- AsS in Cmc2_1, no. 36, under 4.5 GPa pressure: r²SCAN+D3(BJ) density of states within about 0.4 eV of the Fermi level 0.321 states/eV per atom, enthalpy relative to the C2/c structure 207.8 meV/atom
- BaFeSeO6 in C2, no. 5, uudd state: GW (G0W0 from r²SCAN) calculated band gap 2.21 eV
- lithium bismuth oxide (Li3BiO4) in I-42m, no. 121: PBEsol (remark: doubtful) hole mass (harmonic mean over directions) 1.040 m_e
- intermetallic CaAu4In2 in I4/mmm, no. 139: r2SCAN volume 20.8 Å³ per atom
- C8H7BrO2 in P-1, no. 2, under 8 GPa pressure: PET-OMat-S+D3(BJ) (machine-learned potential) (remark: without LO-TO splitting) highest zone-center phonon frequency 3212 cm⁻¹
- intermetallic RhIn2 in Fm-3m, no. 225: PBEsol (remark: without LO-TO splitting) highest zone-center phonon frequency 168 cm⁻¹
- europium copper arsenide (EuCuAs) in P4/nmm, no. 129: BEEF-vdW net magnetic moment 2.34 μB per atom [experiment: EuCuAs (hexagonal Ni2In-type, P63/mmc): saturation moment per atom 2.333 μB (single crystal, in a saturating field, 2 K, vibrating sample magnetometry)]
- RhFeNi2O6 in R3, R3 order with 100% unlike pairs: r2SCAN net magnetic moment 0.70 μB per atom
- Sc2VAsO8 in I-4, no. 82: CHGNet 0.3.0 (machine-learned potential) volume 10.7 Å³ per atom
- intermetallic FeCo7 in Pmmm, no. 47: r2SCAN density of states within about 0.2 eV of the Fermi level 0.628 states/eV per atom, spin polarisation near the Fermi level -60.16 %, largest spin moment on one atom 2.863 μB, energy relative to the Fm-3m structure 7.05 meV/atom
- Mn3Ge in P63/mmc: LDA density of states within about 0.2 eV of the Fermi level 1.461 states/eV per atom, spin polarisation near the Fermi level 52.19 %, largest spin moment on one atom 1.204 μB, magnetocrystalline anisotropy (positive for an easy axis) -0.118 meV/atom, magnetocrystalline anisotropy per volume (positive for an easy axis) -1.710 MJ/m³, orbital moment of the most magnetic element 0.012 μB [experiment: ordered moment 2.4 μB (D0_19, for Mn, 77 K, composition Mn3.4Ge); Mn3Ge (D0_22, I4/mmm): magnetic anisotropy constant 0.91 MJ/m³ (298 K)]
- NbPt3S3Se5 in P3m1, +0.75% uniaxial strain along [0001]: r2SCAN density of states within about 0.4 eV of the Fermi level 0.292 states/eV per atom
- LiCd2InSe4 in I-42m, -3% biaxial strain in the (001) plane: PBEsol hole mass (harmonic mean over directions) 0.277 m_e, energy relative to the unstrained cell 6.143 meV/atom, mean in-plane stress, positive in tension -1.224 GPa
- intermetallic FePd6Ir in P4/mmm, no. 123: PBEsol+DMFT largest lasting moment of a d shell in the paramagnet 2.963 μB, largest instantaneous moment of a d shell 3.072 μB
- YAuOS in Cmme, no. 67, (001) in-plane biaxial strain of +2%, no out-of-plane cell relaxation: GLLB-SC calculated smallest direct gap 2.048 eV
- Co3Ge in Fm-3m: r2SCAN lattice constant a 5.650 Å, density 9.184 g/cm³, mean distance to the nearest neighbour 2.447 Å
- Er2CCl2 in P-3m1, no. 164: rVV10 density 6.436 g/cm³, mean distance to the nearest neighbour 2.614 Å, lattice constant a 3.693 Å, lattice constant c 9.118 Å, mean distance from the Er site to its 6 nearest neighbours 2.638 Å
- strontium hafnium tin oxide (Sr3HfSnO7) in I4mm, no. 107, lattice fixed to that of Ca3HfSnO7: r2SCAN mean distance to the nearest neighbour 2.122 Å, mean distance from the Sr site to its first shell of neighbours 2.748 Å
- intermetallic CrRh6Pt in P4/mmm, no. 123: MS-PBEl volume 13.7 Å³ per atom
- manganese aluminum silicide (Mn2AlSi) in I4/mmm, no. 139, spin-paired calculation: r2SCAN volume 11.2 Å³ per atom
- W2MoSe4Te2 in P3m1, no. 156, under biaxial strain of +1.5% in the (0001) plane: SevenNet-0+D3(BJ) (machine-learned potential) energy relative to the unstrained cell 5.908 meV/atom, mean in-plane stress, positive in tension 2.841 GPa
- intermetallic Mn4PdNi in Amm2, no. 38: PBEsol formation energy 0.02 eV per atom
- magnesium manganese oxide (MgMn2O8) in P-3m1, no. 164: LAK (remark: doubtful: it includes the strain energy of another functional's geometry) formation energy -1.44 eV per atom
- Zn3STe2 in Imm2, no. 44: PBEsol mean electron effective mass 0.11 electron masses
- Sr3Ge2O7 in I4/mmm, -3% uniaxial strain along [110]: HSE06 calculated band gap 3.46 eV
- PdS2 in Pnnm: mBEEF density of states within about 0.2 eV of the Fermi level 0.484 states/eV per atom
- HfNb2In in P4/mmm: PET-OMat-S (machine-learned potential) formation energy -0.04 eV per atom
- TaMn2P2 in I4/mmm, on the lattice of ZrMn2P2: optPBE-vdW density of states within about 0.2 eV of the Fermi level 1.028 states/eV per atom
- intermetallic Fe4Pt3Ni in Pmmm, no. 47: PET-OMat-S (machine-learned potential) lowest optical phonon at the zone centre (negative if imaginary) 81.38 cm⁻¹
- CrMnSb2O8 in Cmmm, +0.75% shear strain between [010] and [100]: optPBE-vdW calculated band gap 0.00 eV
- intermetallic CoPt2Ni8 in C2/m, no. 12, (010) in-plane biaxial strain of +1%, no out-of-plane cell relaxation: HSE06 density of states within about 0.4 eV of the Fermi level 0.345 states/eV per atom, spin polarisation near the Fermi level -34.96 %, largest spin moment on one atom 2.187 μB
- V3GaO8 in Cm, spins alternating (010) planes: HSE06 net magnetic moment 0.00 μB per atom